Computed values

* trigonal ClF2Na3 (space group #164): WC polycrystalline shear modulus in the Voigt-Reuss-Hill approximation 20.38 GPa, modulus of elasticity (Hill average) 50.78 GPa, stiffness matrix element C11 59.15 GPa, stiffness matrix element C12 22.85 GPa, stiffness matrix element C13 19.76 GPa
* cubic KNa2Sb (space group #225): PBEsol compression modulus 21 GPa
* trigonal BaGe2Te3 (space group #164): r2SCAN average electron effective mass 0.20 mₑ
* tetragonal AlAu2Zn (space group #123): HSE06 compression modulus 128 GPa
* cubic CdF2, ε_[111] = -2.25%, uniaxial: PBEsol (remark: doubtful: two programs disagree under PBEsol) orientation-averaged phonon thermal conductivity at room temperature 3.821 W/mK, κ_L (⊥ c, 300 K) 3.679 W/mK, lattice thermal conductivity κ_L along c at room temperature 4.105 W/mK, average lattice thermal conductivity of the isotopically pure crystal at room temperature 3.830 W/mK; vs lab value: unstrained CdF2 (Fm-3m): thermal conductivity 4.3 W/(m K) (300 K), thermal conductivity 4.4 W/(m K) (300 K, steady-state longitudinal heat flow)
* ZrAl3-type InPd3, ε_[001] = +2%, uniaxial: PET-OMat-S (machine-learned potential) strain energy 1.348 meV per atom, uniaxial tensile stress (negative in compression) 1.292 GPa
* hexagonal GeS2 (space group #186), in the unit cell of TiS2: rVV10 wavenumber of the lowest-lying optical phonon at the Brillouin zone centre (negative if imaginary) 31.45 cm^-1
* monoclinic BaBrH3Sr (space group #12): optPBE-vdW average volume per atom 20.2 Å^3/atom